Calculated properties

Formula & Symmetry & measured & Theory & Remark & Result \\
\hline
monoclinic silver antimony sulfide (AgSbS$_2$) & C2/c, #15 & - & r²SCAN+rVV10 & - & magnetization M 0.00 μB/atom \\
trigonal Nb$_3$ZnLiO$_9$ & P3c1, #158 & - & at 0 K, r²SCAN & - & max. clamped EO coefficient r$_{ij}$ 33.74 pm/V; constant-strain EO figure of merit n³r in the most favorable direction 395.7 pm/V; maximum ratio of clamped n³r to the dielectric constant in the field direction 10.40 pm/V \\
HBO2 & P21 & HBO2 (phase not stated): formation enthalpy -794.25 kJ/mol (298.15 K) & r2SCAN & - & E$_{form}$ -1.96 eV/atom \\
SiC & R-3m & SiC (2H, P63mc): band gap 3.2 eV & HSE06 & - & computed E$_{gap}$ 1.78 eV \\
KScP2O7 & R3m & KScP2O7 (P21/c): volume 14.15 Å³/atom (293 K, diffraction) & r2SCAN & - & cell volume per atom 14.9 A^3/atom \\
monoclinic Bi$_3$SBr$_3$ & P2$_1$/m, #11 & - & r²SCAN+rVV10 & - & magnetization M 0.00 μB/atom \\
monoclinic bismuth niobate (BiNbO$_4$) & C2/c, #15 & BiNbO4 (P-1): optical gap 3.36 eV (at an unstated temperature, by diffuse reflectance, on a polycrystal) & HSE06 & - & computed lowest direct bandgap 3.81 eV \\
MgCu4In & F-43m & - & r2SCAN & - & computed E$_{gap}$ 0.00 eV \\
tetragonal Au$_2$Pt$_3$ZrLi$_4$ & P4/mmm, #123 & - & r²SCAN, for the best-conducting or the mean polarisation & above a zero of ε1 at 4.61 eV that is too damped to count & first plasmon energy E$_p$ (best-conducting or mean polarisation) 10.08 eV \\
tetragonal tantalum arsenide (TaAs) & I4$_1$md, #109 & - & PBEsol & - & thermal pressure coefficient at room temperature (PBEsol) 3.41 MPa/K; absolute value of the mean linear thermal expansion coefficient at room temperature (PBEsol) 6.1 ppm/°C \\
monoclinic HgP$_4$ & P2/m, #10 & - & r²SCAN+rVV10 & - & crystallographic density D$_x$ 4.67 g/cc; E$_{hull}$ (compound itself excluded from the hull) 58 meV per atom; cohesive energy E$_c$ 2.93 eV/atom \\
hexagonal Hf$_2$SeS & P$\bar{6}$m2, #187 & - & r2SCAN & - & E$_{form}$ -1.50 eV/atom \\